First-principles data

* cubic Au2 Ga1 Ti1 (Fm-3m): r2SCAN (remark: elastically unstable) density 12.8 g/cm3
* MAB phase Mn2AlB2 (Cmmm): r2SCAN mean atomic volume 9.6 Å3/atom [measured: volume = 9.35 Å³/atom (diffraction)]